Simulation summary

1. witherite (BaCO3): DFT-r2SCAN average volume per atom 15 Å³/atom; vs expt.: volume = 15.19 Å³/atom (diffraction)
2. D022 Al3Nb (I4/mmm, no. 139): DFT (LDA) length of lattice vector a 3.793 Å, lattice constant c 8.509 Å; vs expt.: a = 3.845, c = 8.601 Å (diffraction)
3. Cu2CoSnS4 (I-42m): OFR2 (remark: without LO-TO splitting) highest-frequency Γ mode without LO–TO splitting 338 1/cm
4. Na2O3Si (Cmc21, no. 36), at the r2SCAN geometry: diffusion Monte Carlo cohesive energy per atom 5.17 eV atom⁻¹